DFT results

1. monoclinic Ag2CO3 [P2_1/m, monoclinic]: DFT-LDA computed minimum vertical band gap 1.178 eV
2. orthorhombic SnSi2Ge3 [Pmn2_1, orthorhombic]: r²SCAN volume 23.5 Å³/atom
3. rhombohedral CdInAlO4 [R3m, rhombohedral], (11-20)-oriented surface, film thickness 6.7 Å: GGA-PBE electron affinity (EA) 4.78 eV
4. ZrTi2N3 [I4/mmm], neutral Ti-on-Zr antisite, 30-atom cell, from the pure elements: r²SCAN+SOC (remark: doubtful: it includes the strain energy of another functional's geometry) E_f -0.14 eV
5. BaAu2 [P6/mmm], (11-20) surface, 7.2 Å film: PET-OMat-S (machine-learned potential) surface energy per unit area 0.55 J m-2
6. monoclinic Sc4In3N7 [C2/m, monoclinic], neutral Sc vacancy (site 1 of 2), simulation box of 42 atoms: GGA-PBE (remark: doubtful) total spin moment m_s of the cell 1.003 Bohr magnetons
7. HfSnO4 [Cmmm], (010) surface, 13.6 Å film: GGA-PBE computed band gap 1.87 eV
8. monoclinic ordered Zn0.2Cd0.8Se [Cm, monoclinic]: DFT-LDA volume 25.8 Å³/atom
9. AgInTe2 [R3m], Mg substituting for Ag, 1 in 7: GGA-PBE cell parameter a 4.692 Å, lattice parameter c 22.40 Å, average nearest-neighbor distance at the 4-coordinate dopant site 2.825 Å, lattice volume change on a per-atom basis 1.065 %
10. cubic Rb2PtI6: r²SCAN volume 40.9 Å³/atom [measured: volume 39.20 Å³/atom (diffraction)]
11. orthorhombic TaMoIr2Si2 [Pmc2_1, orthorhombic]: RPBE computed band gap 0.00 eV
12. rutile MgF2 [P4_2/mnm, tetragonal], neutral native F interstitial, simulation box of 24 atoms: r²SCAN total spin moment m_s of the cell 1 Bohr magnetons, maximum local spin moment 0.454 Bohr magnetons